compound  space group  case  functional  remark  volume [Å³ per atom]  measured
VZrCSi  #164  -  DFT-r2SCAN  -  13.7  -
Ir3Nb2  #71  -  DFT-PBEsol  -  15.3  -
HgAg2GeS2Se2  #42  -  WC  -  24.2  -
LaCoPtAs2  I-4m2  -  DFT-PBEsol  -  18.3  -
IrBa  #166  -  LAK  -  38.5  -
AsTeS2  #1  -  PET-OMat-S+D3(BJ) (machine-learned potential)  -  25.5  -
WCo2Ni  I4/mmm  -  DFT-HSE06  -  11.3  -
GaInScY  #216  -  DFT-r2SCAN  -  22.7  -
BiIn3Te4  #139  -  DFT-PBEsol  -  30.5  -
BiPSe2I2  #6  -  PET-OMat-S+D3(BJ) (machine-learned potential)  -  31.3  -
Cr3Sr2As2O2  #119  -3% (001) biaxial strain  DFT-HSE06  -  17.0  -
Au2SrGeS2Se2  #5  -  DFT-r2SCAN  doubtful: it relaxed to a cell whose proportions differ from the given one's by over 8%  26.5  -
In4AgCd3Sr4  #6  -  DFT-PBEsol  -  27.7  -
Al5PtTi2  #65  -  DFT-PBEsol  -  15.1  -
hexagonal boron nitride  -  ε_[11-20] = -0.5%, uniaxial  DFT (LDA)  -  8.7  unstrained BN (P63/mmc): volume = 9.04 Å³/atom (diffraction)
ZnAgLiSiSe3Te  #1  -  DFT-HSE06  -  24.9  -
RuAl2  Fddd  at 2 GPa  revTPSS  -  13.6  -
ScZnAsSe  #160  -  DFT-r2SCAN  -  25.7  -
TiHgCu2Se2Te2  #42  -  DFT-PBEsol  -  25.2  -
tantalum diselenide (TaSe2)  #166  -  DFT (LDA)  -  20.9  TaSe2 (P63/mmc): volume = 21.67 Å³/atom (diffraction)
ordered In0.75Ga0.25P0.75As0.25  #6  under 2 GPa pressure  N12-SX  -  24.1  -
AgFr2AsCl6  #225  +1.2% (001) biaxial strain  MS-B86bl  -  31.1  -
aluminum monoxycarbide (Al2CO)  #166  -  r2SCAN50  -  9.6  -
zinc-blende CdTe  F-43m  -  DFT-PBEsol  -  34.4  volume = 34.01 Å³/atom (diffraction)